wurtzite InSb (P63mc); DFT-LDA (remark: without LO-TO splitting); top optical phonon: 185 cm⁻¹ [lab value: InSb (zincblende, F-43m): highest zone-centre phonon = 179.6 cm⁻¹ (300 K, polarized micro-Raman)]
monoclinic GeSi$_2$N$_4$ (P2$_1$/m, no. 11), -1.2% (001) biaxial strain; GGA-PBEsol (remark: doubtful); energy relative to the unstrained cell: 4.593 meV/atom
Sn2Cd2SSe3 (Pm); rev-vdW-DF2; density of states within about 0.2 eV of the Fermi level: 0.116 states/eV per atom
Eu3FeO (Pm-3m); SevenNet-0 (machine-learned potential); longitudinal speed of sound in a polycrystal: 3.356 km/s; transverse speed of sound in a polycrystal: 1.939 km/s; elastic Debye temperature: 217.0 K